Calculations on BiMnO3 [R3m] with GGA-PBEsol yield a density of states within about 0.2 eV of the Fermi level of 0.135 states/eV per atom, a spin polarisation near the Fermi level of 84.24 % and a largest spin moment on one atom of 3.630 μB. In the lab, BiMnO3 (monoclinic perovskite, C2) shows an ordered moment of 3.2 μB (for Mn, 20 K, neutron powder diffraction).

With GGA-PBEsol, we obtain for the Fe-Co-Pt-Ni compound Fe8Co3Pt2Ni3 [Amm2] (+1.6% equibiaxial strain in (100)) a lattice constant a of 2.556 Å, a lattice constant b of 5.211 Å, a lattice constant c of 28.24 Å, a density of 10.51 g/cm³, a mean distance to the nearest neighbour of 2.505 Å and a shortest distance from Co to its first shell of neighbours of 2.462 Å.

Calculations on BiMoN2 [R-3m] with r²SCAN yield a density of states within about 0.2 eV of the Fermi level of 0.785 states/eV per atom and a mean Fermi velocity of 3.818 10⁵ m/s.

Calculations on the Ti-Mo-Co compound Ti3MoCo2 [P-3m1] with PET-OMat-S (machine-learned potential) (remark: without LO-TO splitting) yield a highest zone-center phonon frequency of 266 cm⁻¹.

With MACE-MPA-0 (machine-learned potential), we obtain for PtZn7Cd [Fmm2] a shear modulus (Hill average) of 19.52 GPa, a Young's modulus (Hill average) of 54.32 GPa, a Poisson's ratio (Hill average) of 0.392, a longitudinal speed of sound in a polycrystal of 3.446 km/s, a transverse speed of sound in a polycrystal of 1.455 km/s and an elastic Debye temperature of 197.3 K.

With r²SCAN, we obtain for ordered Ba0.5Ca0.5MoO4 [I-4] (remark: doubtful) a mean electron effective mass of 2.43 electron masses.

With r²SCAN, we obtain for the Rh-Co-Ru-Ni compound RhCoRu2Ni2 [Cm] (at 16 GPa) (remark: doubtful) a volume of 11.6 Å³ per atom.

With rVV10, we obtain for C4H4N6S2 [C2/c] (at 2 GPa) a volume of 10.4 Å³ per atom. When C4H4N6S2 (C2/c) at ambient pressure is measured, the volume is 11.82 Å³/atom (293 K, diffraction).